Simulation summary

[HSE06+D3(BJ)] monoclinic TeSe3O8 in Pm, No. 6: calculated E_g^dir = 4.810 eV, median energy of optical transitions = 8.130 eV
[r2SCAN] FeAg3F7 in Cmmm, +1.8% shear strain between [100] and [001]: reflectivity at 589 nm = 9.989 %, RI at 589 nm = 1.359, extinction coefficient k at 589 nm = 0.689, RI at 193 nm = 1.637, extinction coefficient k at 193 nm = 0.477
[LDA] LaTaO4 in Pbca: calculated energy gap = 2.5 eV
[PBEsol] tetragonal Mn2SnGe in I4mm, No. 107: volume per atom = 15 Å^3/atom
[MACE-MPA-0 (machine-learned potential)] rhombohedral MgZnBi4Se8 in R3m, No. 160 (remark: without LO-TO splitting): highest optical phonon frequency at Γ = 195 1/cm
[HSE06] triclinic Rb4BeAsP in P1, No. 1: enthalpy of formation = -0.4 eV per atom
[PBEsol] Sr2SH2 in I4/mmm: electron effective mass = 0.45 m_e
[r2SCAN+rVV10] monoclinic Sn3Cl8 in P21/c, No. 14: average distance from the Cl site to the atoms in its nearest-neighbour shell = 2.519 Å
[PET-OMAD-S (machine-learned potential)] tetragonal Zn3SnSe2Te2 in P4/mmm, No. 123: volume per atom = 23 Å^3/atom
[r2SCAN] tetragonal SnGe7C2 in I-4m2, No. 119, ε_[100] = -0.75%, uniaxial (remark: doubtful): electronic DOS in a window of about ±0.2 eV centered on the Fermi energy = 0.146 states/eV per atom
[PBEsol] beta-tin monosulfide in Cmcm, No. 63, +2% equibiaxial strain in (010), other strain components zero: energy relative to the unstrained structure = 7.783 meV/atom, mean in-plane stress σ_∥ (positive = tensile) = 2.645 GPa
[MACE-MPA-0 (machine-learned potential)] Ni5CoCu4Bi2 in Cm: volume per atom = 14 Å^3/atom
[optB88-vdW] HfPtNi4 in F-43m: electronic DOS in a window of about ±0.2 eV centered on the Fermi energy = 0.968 states/eV per atom
[PBEsol] tetragonal La2NAs in P4/nmm, No. 129: calculated energy gap = 0.0 eV
[PBEsol] orthorhombic MnIr2 in Cmcm, No. 63 (remark: not the ground state; doubtful): volume per atom = 13 Å^3/atom
[r2SCAN] orthorhombic NaK3ZrSe2S2 in Cmm2, No. 35: enthalpy of formation = -1.4 eV per atom
[LDA] rhombohedral manganese ditelluride in R-3m, No. 166, -0.8% (0001) biaxial strain: net spin moment = 0.9 μ_B/atom
[rVV10] monoclinic CI3F3Ge in C2/m, No. 12, lattice parameters set to CI3F3Si values: ⟨d_NN⟩ = 1.892 Å, average distance from the Ge site to the atoms in its nearest-neighbour shell = 2.060 Å
[HSE06+D3] triclinic C10H14MgN4O8 in P-1, No. 2, pressurized to 1 GPa: calculated E_g^dir = 4.780 eV
[r2SCAN] monoclinic CsCr5Se8 in C2/m, No. 12, pressurized to 0.5 GPa: unit cell dimension a = 18.98 Å, unit cell dimension b = 3.684 Å, lattice parameter c = 9.192 Å, D_calc = 5.474 g/cc, ⟨d_NN⟩ = 2.583 Å
[r2SCAN] tetragonal IrAlO4 in I41md, No. 109, ε_[110] = +1%, uniaxial: volume per atom = 10 Å^3/atom
[PBEsol] rhombohedral Mn6Si3Ge in R3m, No. 160: calculated energy gap = 0.0 eV
[HSE06+D3(BJ)] monoclinic VSnSe2Te2 in P2/m, No. 10 (remark: not the ground state; doubtful): enthalpy of formation = -0.5 eV per atom
[HSE06] wolframite-type nickel molybdate in P2/c, No. 13, -3% (001) biaxial strain: highest spin moment of any atom = 1.711 Bohr magnetons, energy relative to the unstrained structure = 18.46 meV/atom, mean in-plane stress σ_∥ (positive = tensile) = -9.361 GPa [experimental value: unstrained NiMoO4 (C2/m): ordered moment 1.62 μB (for Ni, 1.5 K, neutron powder diffraction)]
[r2SCAN] WMo2ReS8, sheet: unit cell dimension a = 3.242 Å, unit cell dimension b = 11.04 Å, ⟨d_NN⟩ = 2.395 Å, z_max − z_min of the atomic positions = 3.089 Å, shortest S–neighbor distance in the first coordination shell = 2.379 Å, distance from S to its farthest first-shell neighbor = 2.415 Å
[SG4] orthorhombic Ti2Ni3 in Cmcm, No. 63: electronic DOS in a window of about ±0.2 eV centered on the Fermi energy = 0.732 states/eV per atom
[r2SCAN+rVV10] rhombohedral MgBi2Te4 in R-3m, No. 166: enthalpy of formation = -0.5 eV per atom
[B1WC] monoclinic Y2Sc3GaN6 in Pm, No. 6: calculated energy gap = 1.3 eV
[r2SCAN] Cu3Au-type TaIr3: K_0 = 351 GPa
[MACE-MPA-0 (machine-learned potential)] orthorhombic Ni3Mn3Ga2 in Pmmm, No. 47 (remark: not the ground state; doubtful: it relaxed to a cell whose proportions differ from the given one's by over 8%): lowest optical phonon frequency at Γ (imaginary shown as negative) = 117.7 1/cm
[MACE-MPA-0 (machine-learned potential)] Mg3Pd4Hg2 in P-3m1: lowest optical phonon frequency at Γ (imaginary shown as negative) = 35.75 1/cm
[B3LYP] monoclinic Hg8Te3Se5 in Cm, No. 8: calculated E_g^dir = 0.716 eV